First-principles data

When In0.5Al0.5P (alloy, F-43m) is measured, the refractive index is 2.9251 (film, at 1735.21 nm, spectroscopic ellipsometry at 1.735 µm). Calculations on ordered In₀.₅Al₀.₅P in No. 115 (+1% biaxial strain parallel to (001)) with DFT (PBEsol) yield a lowest optical phonon frequency at Γ (imaginary shown as negative) of 59.45 cm-1, an average high-frequency dielectric constant of 9.670 and a long-wavelength refractive index n∞ averaged over polarisation directions of 3.110.

Calculations on 3R-calcium disilicide (+1.2% biaxial strain parallel to (0001)) with DFT (PBE) yield a lowest optical phonon frequency at Γ (imaginary shown as negative) of 164.4 cm-1.

Calculations on Zn₃VN₃ in No. 194 with PET-OMAD-S (machine-learned potential) yield a lowest optical phonon frequency at Γ (imaginary shown as negative) of 83.68 cm-1.

With PET-OMat-S (machine-learned potential), we obtain for Mg₆PdSb in No. 38 a lowest optical phonon frequency at Γ (imaginary shown as negative) of 45.13 cm-1.

Calculations on ordered Sc₀.₅Al₀.₅N in No. 123 (-1.6% biaxial strain parallel to (110)) with MACE-MPA-0 (machine-learned potential) yield a lowest optical phonon frequency at Γ (imaginary shown as negative) of 108.3 cm-1.

Calculations on a two-dimensional structure of gallium(II) sulfide (GaS) (-0.8% in-plane uniaxial strain perpendicular to the shortest lattice vector) with revPBE+D3(BJ) yield a lowest optical phonon frequency at Γ (imaginary shown as negative) of 66.20 cm-1.

Calculations on InScO₃ in No. 194 with DFT (PBEsol) yield a lowest optical phonon frequency at Γ (imaginary shown as negative) of 69.41 cm-1.

With DFT (PBE), we obtain for CsCl-type AlNi (+1.5% biaxial strain parallel to (111)) a lowest optical phonon frequency at Γ (imaginary shown as negative) of 266.1 cm-1.

With MACE-MPA-0 (machine-learned potential), we obtain for Ca₂RuSnO₆ in No. 87 (remark: not the ground state) a lowest optical phonon frequency at Γ (imaginary shown as negative) of -155.5 cm-1.

Calculations on AlGaS₃ in No. 155 with DFT (LDA) yield a lowest optical phonon frequency at Γ (imaginary shown as negative) of 100.1 cm-1.

With PET-OMAD-S (machine-learned potential), we obtain for Hg5Se2Te3 in Cm a lowest optical phonon frequency at Γ (imaginary shown as negative) of 16.96 cm-1.

With SevenNet-l3i5 (machine-learned potential), we obtain for WTi₂VSi₄ in No. 25 (remark: doubtful: it relaxed to a cell whose proportions differ from the given one's by over 8%) a lowest optical phonon frequency at Γ (imaginary shown as negative) of 113.4 cm-1.

Calculations on In4Al2P3As3 in P3m1 with DFT (PBE) yield a lowest optical phonon frequency at Γ (imaginary shown as negative) of 33.44 cm-1.

Calculations on HfW2ZrN2 in P4mm with SevenNet-0 (machine-learned potential) (remark: doubtful: it relaxed to a cell whose proportions differ from the given one's by over 8%) yield a lowest optical phonon frequency at Γ (imaginary shown as negative) of 57.65 cm-1.

With vdW-DF, we obtain for 1T-tin(IV) selenide in No. 164 (-2% biaxial strain parallel to (0001)) a lowest optical phonon frequency at Γ (imaginary shown as negative) of 106.3 cm-1.

Calculations on TaSi₃C₂Ge₂ in No. 8 with MACE-MPA-0 (machine-learned potential) yield a lowest optical phonon frequency at Γ (imaginary shown as negative) of 74.41 cm-1.